Calculations on CaZn2Pb2 (P4/nmm) (on the lattice of CaZn2Ge2) with DFT (PBEsol) yield a DOS near EF (about ±0.2 eV) of 0.185 states/eV per atom.
With rev-vdW-DF2, we obtain for InGa3Se3S (P3m1) (at 4.5 GPa) a theoretical band-gap energy of 0.55 eV.
Calculations on trigonal ordered Cd0.25Hg0.25Zn0.5Se (#156) (P3m1 order with 10% unlike pairs) with revPBE (remark: doubtful: it includes the strain energy of another functional's geometry) yield a relative energy vs. the P3m1 ordering with 20% heteroatomic pairs of 0.156 meV/atom.
With GFN1-xTB (tight binding), we obtain for beta-Si3N4 (P63/m) (-0.8% uniaxial strain along [0001]) a cell volume per atom of 11.3 Å³ per atom. As measured, unstrained Si3N4 (P63/m) has a volume of 10.40 Å³/atom (295 K, diffraction).
With r2SCAN meta-GGA, we obtain for NiGe (Pm-3m) a cell volume per atom of 12.7 Å³ per atom. Experimentally, NiGe (Pnma) has a volume of 13.40 Å³/atom (diffraction).
With DFT-LDA, we obtain for tetragonal Nb2 Ta1 W2 (#139) (on the lattice of TaW2Mo2) a DOS near EF (about ±0.2 eV) of 0.647 states/eV per atom.
With HSE06@PBE, we obtain for orthorhombic CaSeO4 (calcium selenate) (#63) a theoretical band-gap energy of 5.95 eV.
With DFT (PBE), we obtain for cubic I1 Li1 O6 Pb2 (#225) (+3% biaxial strain in the (111) plane) (remark: doubtful) an orientationally averaged effective hole mass (harmonic average) of 1.755 m_e.
With DFT (PBEsol), we obtain for tetragonal As4 In1 Sc2 Y1 (#139) a DOS near EF (about ±0.2 eV) of 0.187 states/eV per atom, a Voigt–Reuss–Hill shear modulus of 41.54 GPa, a polycrystalline Young's modulus (Hill) of 106.7 GPa, a C11 of 179.9 GPa, a C12 of 35.61 GPa and a C13 of 39.18 GPa.
Calculations on a sheet of Hf3ZrSSe7 with BLYP yield an EA of 4.79 eV.
With DFT (PBEsol), we obtain for rhombohedral ordered W0.5Mo0.5N (#146) (+1.2% biaxial strain in the (11-20) plane) a cell volume per atom of 10.0 Å³ per atom.
With DFT (PBEsol), we obtain for monoclinic Al1 Ga1 Lu2 O1 S5 (#8) a conduction-band effective mass of 0.32 m_e.
With PBE+D3(BJ), we obtain for monoclinic ordered GeS0.25Se1.75 (#5) a conduction-band effective mass of 1.21 m_e.
With revPBE, we obtain for tetragonal As3 Cs1 Hg4 (#123) a DOS near EF (about ±0.2 eV) of 0.255 states/eV per atom, a Voigt–Reuss–Hill shear modulus of 8.21 GPa, a polycrystalline Young's modulus (Hill) of 21.97 GPa, a C33 of 17.41 GPa, a C44 of 6.63 GPa and a transverse acoustic velocity vT in polycrystalline form of 0.981 km s⁻¹.
With DFT (PBE), we obtain for hexagonal Co12 Ge7 Y2 (#174) a magnetization M of 0.15 μB per atom.
Calculations on monoclinic Mg1 O4 Sn3 (#8) with r²SCAN+rVV10 yield a conduction-band effective mass of 0.43 m_e.